First-principles data

LaFePtSi2 (I-4m2) | r²SCAN | density of states within about 0.2 eV of the Fermi energy: 0.418 states/eV per atom
wurtzite ZnS | LDA | volume: 19 Å³ per atom; vs expt.: volume 19.81 Å³/atom (diffraction)
Ge₄SSe₃ (#26), -2% [100] uniaxial strain | rev-vdW-DF2 | first-shell Se bond distance (max.): 2.612 Å | average transverse strain: 0.970 %
GeBiTe2 (C2/m) | PET-OMAD-S (machine-learned potential) (remark: doubtful: it relaxed to a cell whose proportions differ from the given one's by over 8%) | volume: 29 Å³ per atom
Ge₂OF₂ (#12) | HSE06@PBE | calculated direct gap Eg,dir: 4.302 eV
NbCr₂Si₆ (#21), +1% equibiaxial strain in (001) | PBE | volume: 13 Å³ per atom
NaYF₄ (#166), +0.5% [0001] uniaxial strain | PET-MAD-S 1.6 (machine-learned potential) | elastic strain energy: 0.070 meV per atom | σ (uniaxial, tension positive): 0.320 GPa
WCrO₆ (#99) | LDA | volume: 13 Å³ per atom